First-principles data

| Compound | Space group | Case | Theory | Remark | Result | experimental value |
|---|---|---|---|---|---|---|
| tetragonal Co<sub>2</sub>ZnAl<sub>3</sub>(110) | P4/mmm | 4.0 Å film | r2SCAN+rVV10 | - | magnetic moment 0.40 μB/atom | - |
| ilmenite-type ZnSiO<sub>3</sub> | R-3 | sodium incorporated on the zinc sublattice, 1 in 8 | DFT-r2SCAN | - | calculated widest gap near the Fermi level 4.803 eV; calculated gap between filled and empty levels 0.000 eV | - |
| tetragonal Y<sub>2</sub>Ir<sub>4</sub>CuP<sub>3</sub> | P-4m2 | - | vdW-DF-cx | - | density of states within about 0.4 eV of the Fermi level 0.364 states/eV per atom | - |
| orthorhombic Ti<sub>5</sub>VRh<sub>6</sub> | Immm | - | PET-OMat-S (machine-learned potential) | - | volume 14.8 Å³/atom | - |
| monoclinic Li<sub>3</sub>TaO<sub>4</sub> | C2/m | neutral tantalum monovacancy, 48-atom cell | mBEEF | - | calculated widest gap near the Fermi level 1.637 eV; calculated gap between filled and empty levels 0.000 eV | undoped Li3TaO4 (alloy, Fm-3m): band gap 4.65 eV |
| monoclinic MnCo<sub>2</sub>Se<sub>6</sub> | C2/m | - | DFT-HSE06 | doubtful: it includes the strain energy of another functional's geometry | formation energy -0.32 eV/atom | - |
| ScAgF4 | P21/c | - | DFT-PBEsol | - | shortest distance between two atoms 1.975 Å | - |
| Cu3SbSe4 | I-42m | Mo substituting for Cu (site 1 of 2), 6.67% Mo | r2SCAN+D3(BJ)-ATM | - | density of states within about 0.4 eV of the Fermi level 0.367 states/eV per atom | - |
| monoclinic RbPt<sub>2</sub>Se<sub>2</sub>S | C2/m | - | DFT-HSE06 | - | hole mass (harmonic mean over directions) 0.867 m_e; energy of mixing from RbPt2Se3 and RbPt2S3 in the R-3m structure 2.956 meV/atom | - |
| monoclinic LuInI<sub>6</sub> | C2 | - | PET-MAD-S 1.6+D3(BJ) (machine-learned potential) | - | formation energy -1.36 eV/atom | - |
| orthorhombic Pt<sub>6</sub>Pd<sub>5</sub>Ga | Immm | - | DFT-r2SCAN | - | density of states within about 0.4 eV of the Fermi level 1.156 states/eV per atom | - |
| Rb2HgGeSe4 | I-42m | (001) surface, 13.8 Å film | DFT (LDA) | - | work function 5.33 eV | - |
| monoclinic Cs<sub>2</sub>PbSnGeTe<sub>4</sub> | Cm | - | DFT-r2SCAN | - | volume 39.3 Å³/atom | - |
| Cd4SnSe5 | I4/mmm | (100) surface, 4.0 Å film | DFT-r2SCAN | - | electron affinity 3.86 eV | - |
| full-Heusler Co<sub>2</sub>FeAl | - | - | DFT-r2SCAN | - | density of states within about 0.4 eV of the Fermi level 0.359 states/eV per atom; spin polarisation near the Fermi level 4.12 %; largest spin moment on one atom 2.898 μB | CoFe0.5Al0.5 (Pm-3m): ordered moment 2.68 μB (film, 10 nm, for Fe, 300 K, XMCD sum rules) |
| tetragonal Fe<sub>7</sub>Ir | P4/mmm | nickel incorporated on the iridium sublattice, 1 in 4 | PBEsol+DMFT | - | largest lasting moment of a d shell in the paramagnet 2.004 μB; largest instantaneous moment of a d shell 2.449 μB | - |